Q: What does PBE+D3(BJ) give for Hf2Pt2SSe7 (space group P3m1) (+1.5% biaxial strain in the (0001) plane)?
A: The cell volume per atom is 23 Å3/atom.

Q: What does DFT-PBEsol give for orthorhombic La$_{2}$CoO$_{4}$ (space group Cmce, orthorhombic) (Cmc21 symmetry before relaxation)?
A: The cell volume per atom is 13 Å3/atom.
In experiments on it, the volume is 13.50 Å³/atom (diffraction).

Q: What does DFT-r2SCAN give for hexagonal Li3Sb (space group P63/mmc)?
A: The cell volume per atom is 20 Å3/atom.
Experiment gives Li3Sb (P63/mmc) a volume of 19.88 Å³/atom (diffraction).

Q: What does DFT-PBE give for hexagonal RhCo (space group P$\bar{6}$m2, hexagonal) (+0.5% (11$\bar{2}$0) biaxial strain)?
A: The cell volume per atom is 13 Å3/atom.

Q: What does GFN1-xTB (tight binding) give for trigonal W$_{3}$NbS$_{5}$Se$_{3}$ (space group P3m1, trigonal)?
A: The cell volume per atom is 17 Å3/atom.

Task: estimate the rigid-ion Morse (force field) result for monoclinic TiGe$_{2}$O$_{6}$ (space group C2, monoclinic) (-3% (010) biaxial strain).
Answer: cell volume per atom 16 Å3/atom

Q: What does Tersoff (force field) give for trigonal Ge$_{2}$Si (space group P3m1, trigonal) (+1.5% (0001) biaxial strain)?
A: The cell volume per atom is 22 Å3/atom.

Task: estimate the PBE+U result for iron microcline (KFeSi$_{3}$O$_{8}$).
Answer: cell volume per atom 15 Å3/atom

Q: What does DFT-PBE give for trigonal Ag$_{2}$PbAsI (space group P3m1, trigonal)?
A: The cell volume per atom is 29 Å3/atom.

Task: estimate the DFT-r2SCAN result for hexagonal Mg$_{6}$BSi$_{2}$ (space group P$\bar{6}$2m, hexagonal).
Answer: cell volume per atom 18 Å3/atom

Q: What does DFT-PBEsol give for YZnPO (space group R-3m) (-1.6% biaxial strain in the (10-10) plane)?
A: The cell volume per atom is 16 Å3/atom.

Task: estimate the DFT-PBE result for Sr2NiWO6 (space group I4/m).
Answer: cell volume per atom 13 Å3/atom
When Sr2NiWO6 (I4/m) is measured, the volume is 12.22 Å³/atom (diffraction).

Task: estimate the DFT-PBEsol result for monoclinic RuCo$_{6}$Ni (space group Pm, monoclinic).
Answer: cell volume per atom 11 Å3/atom

Task: estimate the DFT-PBEsol result for Na2HCl (space group R-3m) (+3% biaxial strain in the (0001) plane).
Answer: cell volume per atom 19 Å3/atom

Task: estimate the rigid-ion Morse (force field) result for Fe2O3 (space group R-3c) (+0.5% uniaxial strain along [1-100]).
Answer: cell volume per atom 10 Å3/atom
When unstrained Fe2O3 (R-3c) is measured, the volume is 10.09 Å³/atom (diffraction).

Task: estimate the PET-OMat-S (machine-learned potential) result for trigonal HfZrVN$_{3}$ (space group P3m1, trigonal).
Answer: cell volume per atom 11 Å3/atom

Q: What does PBE+D3(BJ) give for hexagonal ScAsSe$_{2}$Te$_{2}$ (space group P$\bar{6}$m2, hexagonal)?
A: The cell volume per atom is 25 Å3/atom.

Task: estimate the DFT-PBEsol result for CoAu2CdZn4 (space group R-3m).
Answer: cell volume per atom 15 Å3/atom

Q: What does DFT-PBEsol give for trigonal HfMoCN (space group P3m1, trigonal)?
A: The cell volume per atom is 11 Å3/atom.

Task: estimate the DFT (LDA) result for monoclinic PtNi$_{3}$GeSi$_{3}$ (space group Pm, monoclinic).
Answer: cell volume per atom 13 Å3/atom

Q: What does DFT-r2SCAN give for TaSnS2 (space group P63/mmc)?
A: The cell volume per atom is 21 Å3/atom.
When TaSnS2 (P63/mmc) is measured, the volume is 20.49 Å³/atom (diffraction).

Q: What does GFN1-xTB (tight binding) give for monoclinic Ga$_{2}$Al$_{5}$As$_{7}$ (space group C2, monoclinic) (+1.5% (100) biaxial strain)?
A: The cell volume per atom is 23 Å3/atom.

Q: What does RPBE give for B2 RbCl (+1.2% (110) biaxial strain)?
A: The cell volume per atom is 37 Å3/atom.
As measured, unstrained RbCl (Fm-3m) has a volume of 35.60 Å³/atom (diffraction).

Q: What does PET-OMat-S (machine-learned potential) give for trigonal PbSn$_{2}$SSe$_{2}$ (space group P$\bar{3}$m1, trigonal) (-2.4% (11$\bar{2}$0) biaxial strain)?
A: The cell volume per atom is 27 Å3/atom.

Q: What does PET-OMat-S (machine-learned potential) give for rock-salt TiC (space group Fm-3m)?
A: The cell volume per atom is 10 Å3/atom.
Experiment gives it a volume of 10.13 Å³/atom (diffraction).

Task: estimate the PBE+D3(BJ) result for 1T-HfS$_{2}$ (space group P$\bar{3}$m1, trigonal) (+1.5% (0001) biaxial strain).
Answer: cell volume per atom 22 Å3/atom

Q: What does DFT-PBEsol give for monoclinic SnGeSi$_{2}$O$_{8}$ (space group P2/m, monoclinic)?
A: The cell volume per atom is 9 Å3/atom.

Q: What does DFT-r2SCAN give for rock-salt AgBr (space group Fm$\bar{3}$m, cubic)?
A: The cell volume per atom is 24 Å3/atom.
In the lab, it shows a volume of 24.04 Å³/atom (diffraction).

Q: What does DFT-PBEsol give for tetragonal Sr$_{3}$Ti$_{2}$SnO$_{9}$ (space group P4/mmm, tetragonal)?
A: The cell volume per atom is 12 Å3/atom.

Q: What does DFT-PBE give for orthorhombic CuGaAsBr (space group I2$_{1}$2$_{1}$2$_{1}$, orthorhombic) (uniaxial strain ∥ [100]: -2.25%)?
A: The cell volume per atom is 25 Å3/atom.

Q: What does PET-OMAD-S (machine-learned potential) give for monoclinic TaTiRe$_{2}$ (space group P2/m, monoclinic) (-1.5% (001) biaxial strain)?
A: The cell volume per atom is 15 Å3/atom.

Q: What does DFT-r2SCAN give for monoclinic HfGeSi$_{2}$O$_{8}$ (space group C2, monoclinic)?
A: The cell volume per atom is 16 Å3/atom.